CsSbO2 (C2/c); DFT (PBEsol) (remark: without LO-TO splitting); highest zone-center phonon 610 cm⁻¹
ordered Zr0.5Ti0.5ZnSi2 (P4mm); PET-OMAD-S (machine-learned potential) (remark: without LO-TO splitting); highest zone-center phonon 371 cm⁻¹
ordered Ta0.5Nb0.5W3 (Cmmm); PET-OMat-S (machine-learned potential) (remark: without LO-TO splitting); highest zone-center phonon 254 cm⁻¹
ordered Ga1.5Al0.5AsBi (P3m1); DFT (PBEsol) (remark: without LO-TO splitting); highest zone-center phonon 332 cm⁻¹
orthorhombic ZnGeN2 (Pna21), ε_biax = +2.25% in the (001) plane, all other strains zero; DFT (PBEsol) (remark: without LO-TO splitting); highest zone-center phonon 728 cm⁻¹; vs experiment: unstrained ZnGeN2 (Pna21): highest zone-centre phonon = 785.9 cm⁻¹ (single crystal, polarized micro-Raman)
VTa2SiC4 (P3m1), constrained to the Ta2NbSiC4 lattice; HSE06 hybrid DFT (remark: without LO-TO splitting); highest zone-center phonon 655 cm⁻¹
GaZnAgSr (R3m); HSE06 hybrid DFT (remark: without LO-TO splitting); highest zone-center phonon 177 cm⁻¹
θ-Al2O3 (C2/m), ε_biax = +2% in the (001) plane, all other strains zero; r2SCAN meta-GGA (remark: without LO-TO splitting); highest zone-center phonon 818 cm⁻¹; vs experiment: unstrained Al2O3 (corundum, R-3c): highest zone-centre phonon = 751 cm⁻¹ (ceramic, Raman backscattering)
Ta2Si (I4/mcm), +3% biaxial strain in the (001) plane; vdW-DF3-opt2 (remark: without LO-TO splitting); highest zone-center phonon 454 cm⁻¹
NaGeSb (P3m1); MACE-MPA-0 (machine-learned potential) (remark: without LO-TO splitting); highest zone-center phonon 183 cm⁻¹
MoSiGe (P3212); DFT (PBEsol) (remark: without LO-TO splitting); highest zone-center phonon 356 cm⁻¹
BaMgO2 (P4/nmm); MACE-MPA-0 (machine-learned potential) (remark: without LO-TO splitting); highest zone-center phonon 501 cm⁻¹
Ru3WO8 (Immm); DFT (PBEsol) (remark: without LO-TO splitting); highest zone-center phonon 774 cm⁻¹
Cu5W (P-62m); PET-OMAD-S (machine-learned potential) (remark: without LO-TO splitting); highest zone-center phonon 231 cm⁻¹
GaBeB (F-43m); DFT (PBEsol) (remark: without LO-TO splitting); highest zone-center phonon 460 cm⁻¹
Si3Ge2Sn (I-4m2), [001] axis strained by -3.6%, remaining dimensions unchanged; PET-MAD-S 1.6 (machine-learned potential) (remark: without LO-TO splitting); highest zone-center phonon 480 cm⁻¹
Hf3C2 (P-3m1), on the lattice of Sc3C2; r2SCAN meta-GGA (remark: without LO-TO splitting); highest zone-center phonon 538 cm⁻¹
Al4CN2O (I-42m); DFT (PBEsol) (remark: without LO-TO splitting); highest zone-center phonon 816 cm⁻¹
CdCaK2Sb2 (P-4m2); DFT (PBEsol) (remark: without LO-TO splitting); highest zone-center phonon 208 cm⁻¹
MoTa5 (P4/mmm); HSE06 hybrid DFT (remark: without LO-TO splitting); highest zone-center phonon 210 cm⁻¹
AuSr2As (R-3m); DFT (PBEsol) (remark: without LO-TO splitting); highest zone-center phonon 150 cm⁻¹
CaLi (Pm-3m); DFT-LDA (remark: without LO-TO splitting); highest zone-center phonon 270 cm⁻¹
Cs2NaIrCl6 (Fm-3m), +1.6% uniaxial strain along [110]; r2SCAN+D3(BJ) (remark: without LO-TO splitting); highest zone-center phonon 333 cm⁻¹
AuMoTi2 (P4/mmm); HSEsol (remark: without LO-TO splitting); highest zone-center phonon 332 cm⁻¹